Compound, Space group, System, observed, Method, Remark, Result
AlFe2Mn, F-43m, -, -, DFT (r2SCAN), not the ground state, atomic volume 12.6 Å³/atom
AlFe3Pt4, Pmmm, -, -, DFT-PBEsol, -, average DOS within approximately ±0.2 eV of the Fermi level 0.634 states/eV per atom; degree of spin polarisation around E_F -43.20 %; largest local spin magnetic moment μ_spin 2.881 Bohr magnetons; magnetocrystalline anisotropy per atom (positive favours an easy axis over an easy plane) -0.422 meV/atom; K_u -4.978 MJ/m³; M_orb for the most magnetic atomic species 0.072 Bohr magnetons
PdSe3Si, C2/m, -, -, DSH, -, calculated lowest direct bandgap 2.421 eV
C10H4N2S2, P21/c, ε_biax = +1% in the (010) plane, "unstrained C10H4N2S2 (P21/c): volume = 12.86 Å³/atom (293 K, diffraction)", PET-OMat-S+D3(BJ) (machine-learned potential), -, atomic volume 12.2 Å³/atom